Calculated properties

According to DD-r²SCANH with spin-orbit coupling, monoclinic Na₃PaSe₄ (sodium protactinium selenide) (P2/c, no. 13) has a calculated band gap of 2.78 eV.
At the DFT (PBE) level, hexagonal CrTa₃O₆ (chromium tantalum oxide) (P6₃22, no. 182) shows a max. atomic moment of 2.44 Bohr magnetons, a magnetisation μ0M of 0.00 T and a ferromagnetic stabilization energy relative to the lowest competing magnetic order of -4 meV per magnetic atom.
At the DFT (r2SCAN) level, GdRuPO (P4/nmm) shows a G of 54 GPa and an elastic modulus of 140 GPa.
At the r²SCAN+D4 level, orthorhombic HgSe (mercury selenide) (Cmcm, no. 63) shows a magnetic moment of 0.00 μB/atom.
At the DFT (r2SCAN) level, monoclinic EuSrPI (C2/m, no. 12) shows a max. atomic moment of 6.84 Bohr magnetons, a magnetisation μ0M of 0.61 T, an abs(P(EF)) of 100 % and a ferromagnetic stabilization energy relative to the lowest competing magnetic order of 2 meV per magnetic atom.
At the r²SCANh level, Cs2HgGeO4 (I-4) shows a calculated minimum vertical gap between the valence and conduction bands of 2.98 eV and a mass per unit volume of 6.38 g cm⁻³.
According to r²SCAN+rVV10, orthorhombic TiNF (Pmmn, no. 59) has a formation enthalpy of -2.52 eV atom⁻¹.
At the DFT (PBE) level, orthorhombic CaPt intermetallic (Cmcm, no. 63) shows a magnetic moment of 0.00 μB/atom.
According to a learned potential, which relaxed it where DFT didn't, HP2O2F3 (P-1) has a MLFF-relaxed volume of 15.05 Å3/atom, a formation energy (MLIP relaxation, no DFT) of -2.012 eV atom⁻¹ and an energy above the hull after geometry optimization with a machine-learning force field alone of 108 meV/atom.
At the DFT (r2SCAN) level, cubic Gd₄AuBi₃ intermetallic (Pm-3m, no. 221) shows a volume of 31.3 Å3/atom.
At the DFT (PBEsol) level, anticotunnite Na₂S (compare: structure) shows a V_PBEsol of 21.02 Å3/atom and an energy of formation ΔEf (GGA-PBEsol) of -1.043 eV atom⁻¹. When Na2S (Fm-3m) is measured, the volume is 23.39 Å³/atom (diffraction) and the formation enthalpy is -364.8 kJ/mol, or -1.26 eV/atom (298 K).
According to PBEsol+DMFT at 600 K, paramagnetic, monoclinic Ca₄MnO₅ (calcium manganese oxide) (C2/m, no. 12) (double counting: following, kelvin: 600) has a paramagnetic DFT+DMFT gap of 4.8 eV, a largest dynamically screened local magnetic moment along a single axis in the paramagnetic phase (DMFT) of 4.9 Bohr magnetons and a largest DMFT instantaneous on-site magnetic moment (z component) of 4.88 Bohr magnetons.
According to DFT (r2SCAN), orthorhombic Sr₂Tl₃Bi₅ intermetallic (Cmmm, no. 65) has a magnetic moment of 0.00 μB/atom.
According to DFT (r2SCAN), Cs2NaFe2S4 (C2) has a magnetic moment of 0.00 μB/atom.
According to DFT (r2SCAN), trigonal Sc₂CsAsS₂ (P-3m1, no. 164) has a mass per unit volume of 4.14 g cm⁻³, an E_hull (compound itself excluded from the hull) of 8 meV/atom and an atomization energy per atom of 4.76 eV atom⁻¹.
According to DFT (r2SCAN), orthorhombic BeMg₂TeO₆ (Pnma, no. 62) has a magnetic moment of 0.00 μB/atom.
According to DFT (r2SCAN), FeGe2 (Fm-3m) has a mass per unit volume of 6.92 g cm⁻³, an E_hull (compound itself excluded from the hull) of 244 meV/atom, an atomization energy per atom of 3.93 eV atom⁻¹ and a Fermi-level density of states of 0.53 per eV per atom. When FeGe2 (tetragonal, I4/mcm) is measured, the density is 7.7 g/cm³.
At the hybrid DFT (HSE06) level, triclinic ReTe₂ (rhenium telluride) (P-1, no. 2) shows a calculated minimum vertical gap between the valence and conduction bands of 1.11 eV.
At the r²SCAN+rVV10 level, tetragonal La₂ZnSb₄ (lanthanum zinc antimonide) (P-4m2, no. 115) shows a magnetic moment of 0.00 μB/atom.
At the r²SCAN+U level, perovskite MnTlO₃ shows a mass per unit volume of 8.83 g cm⁻³, an E_hull (compound itself excluded from the hull) of 41 meV/atom and a Fermi-level density of states of 0.03 per eV per atom.
At the PBEsol+U+V (U and V by linear response) level, rhombohedral FeCrVO₇ (iron chromium vanadium oxide) (R3, no. 146) (element: Fe) shows a highest PBEsol+U+V on-site magnetic moment of 3.89 Bohr magnetons.
At the DFT (r2SCAN) level, orthorhombic Sc₃IrC₄ (scandium iridium carbide) (Immm, no. 71) shows an incompressibility of 201 GPa.
At the r²SCAN+U level, CdMnCl4 (Fdd2) shows a max. AM spin splitting of 0.43 eV, an average altermagnetic spin splitting of 0.043 eV and a stabilization energy of the best altermagnetic state over the best non-altermagnetic state of 2.3 meV per magnetic atom.
According to r²SCAN with spin-orbit coupling, Tl3AsS3 (R3m) has an overall proportion of CBM spin polarization along one axis from r2SCAN of 50 % and a r2SCAN VBM valley splitting of 0.000 meV.
At the r²SCAN+rVV10 level, tetragonal Eu₂CsBr₄Cl (I4/mcm, no. 140) shows a calculated dE_g/d ln V of 1.04 eV, a pressure coefficient of the energy gap (dE_g/dp) of -56.1 meV per GPa, a calculated direct-gap volume deformation potential aV of 1.03 eV and a relative gain in the moments on expanding the lattice by 1% in volume of 0.00 %.
According to hybrid DFT (HSE06), cubic K₂CuScF₆ (potassium copper scandium fluoride) (Fm-3m, no. 225) has a calculated minimum vertical gap between the valence and conduction bands of 3.61 eV.
According to hybrid DFT (HSE06), orthorhombic InOF (Pbcm, no. 57) has a calculated minimum vertical gap between the valence and conduction bands of 2.76 eV.
According to DFT (r2SCAN), monoclinic CuMg₂Mn₃O₈ (copper magnesium manganese oxide) (C2/m, no. 12) has a magnetic moment of 0.00 μB/atom.
According to DFT (r2SCAN), tetragonal Cs₂Ag₂F₅ (cesium silver fluoride) (P4/mmm, no. 123) has a volume of 19.7 Å3/atom.
According to DFT (r2SCAN), cubic NaLiCuSb (sodium lithium copper antimonide) (F-43m, no. 216) has a mass per unit volume of 5.06 g cm⁻³, an E_hull (compound itself excluded from the hull) of 104 meV/atom and an atomization energy per atom of 2.63 eV atom⁻¹.
At the DFT (r2SCAN) level, hexagonal Zr₃MnSb₅ (zirconium manganese antimonide) (P6₃/mcm, no. 193) shows a volume of 22.8 Å3/atom.
According to DFT (r2SCAN), hexagonal Sc₅OsTl₃ intermetallic (P6₃/mcm, no. 193) has a formation enthalpy of -0.40 eV atom⁻¹.